Computed values

rhombohedral InAlO3 [R32, #155]
functional: DFT-PBEsol
remark: doubtful: it includes the strain energy of another functional's geometry
formation energy: -2.3 eV/atom

rhombohedral ordered Ge0.5Si0.5O2 [R-3m, #166]
functional: SCAN
remark: doubtful: it includes the strain energy of another functional's geometry
formation energy: -2.3 eV/atom

monoclinic Ga7P4Sb3 [Cm, #8], Cm-ordered, unlike-pair fraction 57%
functional: PET-OMAD-S+D3(BJ) (machine-learned potential)
formation energy: -0.2 eV/atom

anatase-type ZrO2
functional: DFT (LDA)
remark: doubtful: it includes the strain energy of another functional's geometry
formation energy: -3.8 eV/atom
observed: ZrO2 (phase not stated): formation enthalpy -1097 kJ/mol (298 K)

InGaSe2 [R3m]
functional: PBEsol+D3(BJ)
formation energy: -0.5 eV/atom

rhombohedral Hf3Si3N8 [R-3m, #166]
functional: rSCAN
remark: doubtful: it includes the strain energy of another functional's geometry
formation energy: -1.3 eV/atom

LaIr3Si2 [P6/mmm]
functional: DFT-PBEsol
formation energy: -1.0 eV/atom

tetragonal LuNbO4 [P-4m2, #115]
functional: PW91
remark: doubtful: it includes the strain energy of another functional's geometry
formation energy: -3.0 eV/atom

orthorhombic CrMnO4 [Cmmm, #65]
functional: DFT-PBE
formation energy: -1.8 eV/atom

tetragonal SiO2 [I4_1/amd, #141]
functional: revPBE+D3(BJ)
remark: doubtful: it includes the strain energy of another functional's geometry
formation energy: -2.6 eV/atom
observed: SiO2 (alpha quartz, P3121): formation enthalpy -910.7 kJ/mol (single crystal, 298.15 K)

cubic Mg7Ti [Fm-3m, #225]
functional: DFT-PBE
formation energy: 0.1 eV/atom

tetragonal Li2LuCl5 [I4/m, #87]
functional: DFT (LDA)
formation energy: -2.2 eV/atom

trigonal BaSr2Ti3O9 [P-3m1, #164]
functional: DFT-PBE
remark: doubtful: it includes the strain energy of another functional's geometry
formation energy: -3.1 eV/atom

CdZnSi2O6 [C2/c]
functional: DFT-PBE
remark: doubtful: it includes the strain energy of another functional's geometry
formation energy: -2.1 eV/atom

MgPbAl4O8 [F-43m]
functional: MACE-MPA-0 (machine-learned potential)
formation energy: -2.7 eV/atom

monoclinic In4GaAlAs6 [Cm, #8]
functional: rSCAN
remark: doubtful: it includes the strain energy of another functional's geometry
formation energy: -0.4 eV/atom

rhombohedral BAlAsSb [R3m, #160]
functional: WC
formation energy: 0.3 eV/atom

monoclinic W3TiSi5 [Cm, #8]
functional: optB88-vdW
formation energy: -0.1 eV/atom

rhombohedral ordered CdSn0.5Si0.5O3 [R3, #146]
functional: DFT-PBEsol
formation energy: -1.8 eV/atom

Pd3PtNiSi5 [P4mm]
functional: DFT-PBEsol
remark: doubtful: it includes the strain energy of another functional's geometry
formation energy: -0.3 eV/atom

orthorhombic ordered SrHf0.5Ti0.5O3 [Pmm2, #25]
functional: DFT-PBE
remark: doubtful: it includes the strain energy of another functional's geometry
formation energy: -3.3 eV/atom

hexagonal ordered Sn0.5Ge0.5 [P6_3mc, #186]
functional: rVV10
remark: doubtful: it includes the strain energy of another functional's geometry
formation energy: 0.1 eV/atom

orthorhombic ordered Hf0.25Zr0.75S2 [C222, #21]
functional: DFT (LDA)
formation energy: -1.6 eV/atom

YInGa2O6 [P-3m1]
functional: DFT-PBE
formation energy: -2.2 eV/atom

monoclinic GeTe3O [Cm, #8]
functional: rev-vdW-DF2
formation energy: -0.2 eV/atom

LiNbS3 [R3c]
functional: PET-OMAD-S+D3(BJ) (machine-learned potential)
formation energy: -1.0 eV/atom

monoclinic CoZn3O4 [Pm, #6]
functional: DFT-r2SCAN
remark: doubtful: it includes the strain energy of another functional's geometry
formation energy: -1.5 eV/atom

rhombohedral LaFeO3, ferromagnetic
functional: optB86b-vdW
formation energy: -2.7 eV/atom
observed: LaFeO3 (Pnma): formation enthalpy -1374 kJ/mol, or -2.848 eV/atom (298 K)

K2LiCo3F12 [C2/m]
functional: PBE+U
formation energy: -2.6 eV/atom

monoclinic SnGeSiO6 [P2, #3]
functional: DFT-PBE
formation energy: -1.8 eV/atom

hexagonal SnZnS2 [P-6m2, #187]
functional: DFT (LDA)
remark: doubtful: it includes the strain energy of another functional's geometry
formation energy: -0.5 eV/atom

cubic Na2LiScF6 [Fm-3m, #225]
functional: PET-MAD-S 1.6 (machine-learned potential)
formation energy: -3.5 eV/atom